First-principles data

Compound; Symmetry; Case; Method; Result; experimental value
cubic perovskite BaMoO3; Pm-3m, No. 221; at 6 GPa; r²SCAN; V/N 13 Å^3/atom; -
L10 FeNi; -; -; MACE-MPA-0 (machine-learned potential); "elastic constant C44 115.0 GPa; ν (Hill average) 0.292; speed of sound (longitudinal, polycrystalline) 5.946 km s⁻¹; v_t (polycrystal) 3.225 km s⁻¹; Debye temperature from elastic constants 476.2 K"; FeNi (alloy, Fm-3m): Debye temperature 419 K (from elastic constants, from low-temperature single-crystal elastic constants)
hexagonal ordered Si0.5Ge0.5; P-6m2, No. 187; -1.5% biaxial strain in the (10-10) plane; Tersoff (force field); V/N 21 Å^3/atom; -
tetragonal ordered Hf0.5Zr0.5Se2; I-4m2, No. 119; -; r²SCAN; V/N 27 Å^3/atom; -